Calculated properties

Within GGA-PBE, SiGe2C (P-4m2) (+1% uniaxial strain along [100]) is found to have a density of electronic states g(E) within roughly 0.2 eV on either side of the Fermi level of 0.053 states/eV per atom, an E_strain of 0.878 meV/atom and a uniaxial stress (+ tensile, − compressive) of 1.677 GPa.

Within PET-MAD-S 1.6 (machine-learned potential), monoclinic ordered Sn0.25Ge0.5Si0.25 (Cm) (R3m order with 75% unlike pairs) is found to have a ΔE relative to the Cm ordered structure (62% unlike pairs) of 32.99 meV/atom.

Within GGA-PBE, cubic NbLi (Pm-3m) is found to have a density of electronic states g(E) within roughly 0.2 eV on either side of the Fermi level of 0.663 states/eV per atom and an average Fermi velocity of 4.694 10⁵ m/s.

Within r2SCAN meta-GGA, ThGeO4 (I41/amd) (-3% uniaxial strain along [100], other dimensions held) is found to have an E_strain of 13.08 meV/atom and a uniaxial stress (+ tensile, − compressive) of -10.13 GPa.

Experimentally, unstrained VN (Fm-3m) has a volume of 8.77 Å³/atom (diffraction). Within PET-OMat-S (machine-learned potential), hexagonal VN (P6_3/mmc) (+0.5% biaxial strain in the (0001) plane) is found to have a mean atomic volume of 8.7 Å³ per atom.

Within BLYP, tetragonal Mo3P (I-42m) (+1.6% uniaxial strain along [100], other dimensions held) is found to have a density of electronic states g(E) within roughly 0.4 eV on either side of the Fermi level of 0.721 states/eV per atom.

Within DFT-LDA, monoclinic TaTe2 (C2/m) (+2.4% biaxial strain in the (001) plane) is found to have a density of electronic states g(E) within roughly 0.2 eV on either side of the Fermi level of 0.411 states/eV per atom.

Within PET-OMat-S (machine-learned potential), trigonal HgZn2SeTe2 (P3m1) (-3.6% biaxial strain in the (0001) plane, other dimensions held) is found to have an E_strain of 23.96 meV/atom and an average in-plane normal stress (+ tensile, − compressive) of -3.861 GPa.

Within SevenNet-0 (machine-learned potential), Sc2PbZrO6 (P4/mmm) is found to have a formation energy per atom of -2.54 eV per atom.

Within r2SCAN meta-GGA, orthorhombic Rh2Sn (Pnma) (+2% uniaxial strain along [010], other dimensions held) is found to have a mean distance to the closest neighbouring atom of 2.675 Å, a minimum distance from Sn to its nearest neighbors of 2.659 Å and a largest Sn–ligand distance in the first coordination shell of 2.969 Å.

Within GGA-PBE, trigonal HfZr4S5Se5 (P3m1) (on the lattice of HfTi4S5Se5) is found to have a density of electronic states g(E) within roughly 0.4 eV on either side of the Fermi level of 0.188 states/eV per atom.

Within PBE+rVV10L, Ba2TaZrO6 (P4/mmm) is found to have a mean atomic volume of 14.4 Å³ per atom.

Within GGA-PBEsol, tetragonal La6CdInC2 (P4/mmm) (+1.6% biaxial strain in the (110) plane) is found to have a mean atomic volume of 28.0 Å³ per atom.

Within GGA-PBE, monoclinic Pb2SiSe4 (P2_1/c) (+1% uniaxial strain along [001]) is found to have an E_strain of 0.142 meV/atom and a uniaxial stress (+ tensile, − compressive) of 0.165 GPa.

Within r2SCAN meta-GGA, trigonal TaWCo (P3m1) (on the lattice of TaWMo) is found to have a density of electronic states g(E) within roughly 0.2 eV on either side of the Fermi level of 1.009 states/eV per atom, an average Fermi velocity of 2.993 10⁵ m/s, a spin polarisation of the electronic states near the Fermi level of -0.03 % and a highest spin magnetic moment among all atomic sites of 1.922 μB.

A nanosheet of Ge2SbAlS5 (-1.6% biaxial strain in its plane) was studied in HSE06 hybrid DFT, where its calculated energy band gap equals 0.52 eV.